Within SCAN, KLaRu2O6 in P4/mmm (remark: doubtful) is found to have a magnetization M of 0.0 Bohr magnetons per atom.
orthorhombic lithium cadmium chromium fluoride (Li₂CdCrF₇) in Ima2, No. 46 was studied in PBE+U, where its magnetization M equals 0.3 Bohr magnetons per atom.
antiperovskite Co₃SnC in Pm3̄m, No. 221 was studied in DFT (PBE), where its magnetization M equals 0.4 Bohr magnetons per atom.
Within LAK, trigonal molybdenum vanadium sulfide (MoVS₄) in P3̄m1, No. 164 (uniaxial [11̄00] strain of +1%, laterally clamped) is found to have a magnetization M of 0.2 Bohr magnetons per atom.
Within DFT (PBE), orthorhombic intermetallic LaCo₂Ga in Pnma, No. 62 is found to have a magnetization M of 0.0 Bohr magnetons per atom.
Within r2SCAN meta-GGA, monoclinic calcium cobalt niobium oxide (CaCoNbO₅) in C2/c, No. 15 is found to have a magnetization M of 0.0 Bohr magnetons per atom.
Within r2SCAN meta-GGA, monoclinic rubidium sodium iron oxide (RbNa₇Fe₂O₆) in C2/m, No. 12 is found to have a magnetization M of 0.5 Bohr magnetons per atom.
tetragonal intermetallic MnCoNi₄Al₄ in P4mm, No. 99 ((001) biaxial strain, ε = +2%) was studied in DFT-LDA, where its magnetization M equals 0.4 Bohr magnetons per atom.
Within HSE06 hybrid DFT, cubic strontium tin iron oxide (Sr₂SnFeO₆) in Fm3̄m, No. 225 is found to have a magnetization M of 0.4 Bohr magnetons per atom.
orthorhombic tungsten titanium vanadium oxide (WTi₂VO₈) in Pmmm, No. 47 (uniaxial [100] strain of -1.5%, laterally clamped) was studied in PW91, where its magnetization M equals 0.2 Bohr magnetons per atom.
Within DFT (PBE), tetragonal strontium nickel cobalt oxide (Sr₂NiCoO₆) in P4/mmm, No. 123 ((100) biaxial strain, ε = -2.4%) is found to have a magnetization M of 0.4 Bohr magnetons per atom.
tetragonal lanthanum cobalt hafnium oxide (La₂CoHfO₆) in P4/mmm, No. 123 was studied in AM05, where its magnetization M equals 0.0 Bohr magnetons per atom.
Within r2SCAN meta-GGA, orthorhombic lithium manganese cobalt oxide (Li₂MnCoO₃) in P2₁2₁2₁, No. 19 is found to have a magnetization M of 0.3 Bohr magnetons per atom.
Within DFT (PBEsol), rhombohedral lanthanum iron aluminum oxide (La₂FeAlO₆) in R3̄, No. 148 ((0001) biaxial strain, ε = -1%) is found to have a magnetization M of 0.1 Bohr magnetons per atom.
orthorhombic VOCl in Pmmn, No. 59 was studied in LDA (VWN), where its magnetization M equals 0.7 Bohr magnetons per atom.
triclinic Cd₂MnB₂O₆ in P1̄, No. 2 was studied in r2SCAN meta-GGA, where its magnetization M equals 0.0 Bohr magnetons per atom.
Within r2SCAN meta-GGA, orthorhombic cesium aluminum manganese oxide (CsAlMnO₄) in Imm2, No. 44 is found to have a magnetization M of 0.4 Bohr magnetons per atom.
FeNi2 in I4/mmm was studied in DFT (PBEsol), where its magnetization M equals 1.3 Bohr magnetons per atom. As measured, FeNi2 (alloy, Fm-3m) has a saturation moment per atom of 1.444 μB (2 K, SQUID).
A two-dimensional crystal of NiPS₃ was studied in WC (remark: not the ground state), where its magnetization M equals 0.4 Bohr magnetons per atom.
tetragonal potassium europium chromium arsenide (KEuCr₄As₄) in P4/mmm, No. 123 was studied in PBE+U, where its magnetization M equals 0.3 Bohr magnetons per atom.
VNi12Ga3 in P4/mmm was studied in DFT (PBE), where its magnetization M equals 0.1 Bohr magnetons per atom.
Within DFT (PBEsol), tetragonal intermetallic MoFeCuIn in P4mm, No. 99 is found to have a magnetization M of 0.5 Bohr magnetons per atom.
cubic ruthenium iron silicide (Ru₂FeSi) in Fm3̄m, No. 225 was studied in r2SCAN meta-GGA, where its magnetization M equals 1.0 Bohr magnetons per atom.
orthorhombic cesium sodium chromium oxide (CsNaCrO₃) in Cmcm, No. 63 was studied in PBE+U, where its magnetization M equals 0.3 Bohr magnetons per atom.